When Ti₃Ni₄Al₂ [I4/mmm] is calculated with r2SCAN, the mean atomic volume is 13 Å3/atom. When Al₂TeSe₄ [I4/m] is calculated with HSE06, the mean atomic volume is 27 Å3/atom. We ran r2SCAN+rVV10 on K₂PtSe₂ [Immm] and found that its mean atomic volume is 26 Å3/atom. When Ga3AlP4 [P-43m] is calculated with r2SCAN, the mean atomic volume is 20 Å3/atom. When ZnIn₂SnP₄ [I4̄] is calculated with r2SCAN, the mean atomic volume is 24 Å3/atom. When AgInTeSe [Cc] is calculated with r2SCAN+rVV10, the mean atomic volume is 30 Å3/atom. When In₂Sb₂Se₅ [P3̄m1] is calculated with r2SCAN+rVV10, the mean atomic volume is 26 Å3/atom. When Ca₃BiMn₄O₁₂ [Pm] is calculated with r2SCAN, the mean atomic volume is 11 Å3/atom. We ran HSE06 on Ca₃Nb₂O₈ [Cmce] and found that its mean atomic volume is 15 Å3/atom. As measured, BiVO4 (Pbcn) has a volume of 13.51 Å³/atom (diffraction). When BiVO4 [Pbcn] is calculated with r2SCAN+rVV10, the mean atomic volume is 13 Å3/atom. When BaCaSn2 [Cmcm] is calculated with r2SCAN, the mean atomic volume is 34 Å3/atom. We ran r2SCAN on CaIr₄Si₃ [P4/mmm] and found that its mean atomic volume is 16 Å3/atom. When Hg2GeO4 (Fddd) is measured, the volume is 14.35 Å³/atom (diffraction). When Hg2GeO4 [Pnma] is calculated with HSE06, the mean atomic volume is 17 Å3/atom. When TlAg₂GaSe₄ [I4̄] is calculated with r2SCAN+rVV10, the mean atomic volume is 27 Å3/atom. We ran r2SCAN+rVV10 on Al₂TeSe [P6̄m2] and found that its mean atomic volume is 28 Å3/atom. When FeCo2 [I4/mmm] is calculated with r2SCAN, the mean atomic volume is 11 Å3/atom.